Simulation summary

Compound, Symmetry, System, Theory, Remark, Result, observed
CuPtSn2, P-6m2, "neutral V_{Sn} (next to 6 Pt), 32-atom supercell, elemental reference states", GGA-PBEsol, -, formation energy 2.9 eV, -
InGaSe2, Cm, "sheet, 1 layer", PBE0@PBE, -, calculated band gap 3.1 eV, -
BrCsGeI2, Pmm2, -, GGA-PBEsol, -, lattice constant a 5.815 Å; unit-cell parameter b 8.074 Å; unit-cell edge length c 8.187 Å, -
Al3As2P, Imm2, "Te_{As}, 1 out of 10", GGA-PBE, -, calculated largest energy gap near the Fermi level 1.456 eV; calculated energy separation between the highest filled and lowest empty states 0.000 eV, -
ordered Hf0.5Ti2.5CrN4, I4/mmm, -, r²SCAN, not the ground state, net spin moment 0.3 μ_B/atom, -
Heusler Co2MnGa, Fm-3m, -, GGA-PBEsol, -, net spin moment 1.0 μ_B/atom, saturation moment per atom 1 μB (cubic Heusler)
germanane (germanium monohydride), P-3m1, "ultrathin sheet, 2-layer stack", PBE0@PBE, -, CBM depth below vacuum 2.9 eV, -
Al3GaIn2N6, P3m1, "Se_{N} (site 6 of 6), 16.7% Se doping", HSEsol, -, calculated energy separation between the highest filled and lowest empty states 0.000 eV, -
Hf5CN4, R-3m, -, GGA-PBEsol, -, lattice constant a 3.197 Å; unit-cell edge length c 39.02 Å, -
Mg2O3Zn, P3m1, "Ga_{Zn} (site 1 of 2), 1 out of 6", revPBE, doubtful: it includes the strain energy of another functional's geometry, ΔE_sub 0.4 eV, -
Sb4Se3S3, -, sheet, HSE06@PBE, -, ionisation energy 5.6 eV, -
RuSeTe, Pmn21, "(100) surface, slab thickness = 9.9 Å", rSCAN, doubtful: it includes the strain energy of another functional's geometry, surface energy γ 1.2 J/m2, -
chalcopyrite CGSe, -, "(110) surface, slab thickness = 4.0 Å", GGA-PBE, -, ionisation energy 5.6 eV, -
vaesite (nickel disulphide), -, "Cl_{S}, 1 out of 16", DFT-LDA, doubtful: it includes the strain energy of another functional's geometry, ΔE_sub 0.3 eV, -
ordered Rb0.5Na0.5LiO, Pmn21, -, SevenNet-0 (machine-learned potential), -, cell volume per atom 17 Å3/atom, -
In2AlP2As, P3m1, "(11-20) surface, 8.3 Å film", GGA-PBE, -, CBM depth below vacuum 3.9 eV, -
ordered Al0.5Ga1.5O3, Cm, -, AM05, -, ΔH_mix relative to Ga2O3 (C2/m) and Al2O3 (C2/m) -7.536 meV per atom, -
Cd3SeTe2, I-4m2, "(100) surface, 4.5 Å film", HSE06@PBE, -, calculated band gap 2.5 eV, -
rocksalt cerium monosulfide, -, -, revPBE, doubtful, density of states within about 0.2 eV of the Fermi energy 2.107 states/eV per atom, -
Ga2LiPd, Fm-3m, "neutral V_{Li}, 32-atom supercell", r²SCAN, -, density of states within about 0.4 eV of the Fermi energy 0.233 states/eV per atom, -
As2HfNi4, P42/mnm, "(001) surface, slab thickness = 9.4 Å", GGA-PBEsol, -, density of states within about 0.2 eV of the Fermi energy 0.814 states/eV per atom, -
Al2GaSb3, P3m1, "(11-20) surface, slab thickness = 8.8 Å", HSE, -, CBM depth below vacuum 3.8 eV, -
barium manganese trioxide, P63mc, "neutral Mn_{Ba}, 30-atom supercell", GGA-PBEsol, -, "avg. 1NN radial relaxation around the defect (+ outward, − inward) 0.001 Å; maximum change in position of a host atom 0.186 Å", -
La2MgO6Ti, P21/c, "(010) surface, slab thickness = 5.6 Å", GGA-PBEsol, -, ionisation energy 5.3 eV, -
CoMoTi, Ima2, -, r²SCAN, doubtful: it includes the strain energy of another functional's geometry, formation energy -0.1 eV atom⁻¹, -
ordered GeS0.25Te0.75, Cm, "neutral F_{i}, 32-atom supercell", r²SCAN, -, maximum change in position of a host atom 0.471 Å, -
monoclinic zirconium(IV) oxide, -, "(010) surface, slab thickness = 7.9 Å", HSE06@PBE, -, calculated band gap 3.6 eV, bulk ZrO2 (P21/c): band gap 5.5 eV
GaPbY, P-62m, -, SevenNet-0 (machine-learned potential), -, formation energy -0.5 eV atom⁻¹, -
alpha-aluminum(III) oxide, -, -, HSE06@PBE, -, calculated minimum direct energy gap 7.686 eV, band gap 9.0 eV (sapphire)
Al2GaIn3N6, P31m, -, PET-OMat-S (machine-learned potential), -, formation energy -0.5 eV atom⁻¹, -
As2CrV, Pmc21, -, WC, -, density of states within about 0.2 eV of the Fermi energy 0.811 states/eV per atom, -
lanthanum oxide iodide, P4/nmm, -, DFT-LDA, -, calculated band gap 3.1 eV, "band gap 4.82 eV (powder, diffuse reflectance)"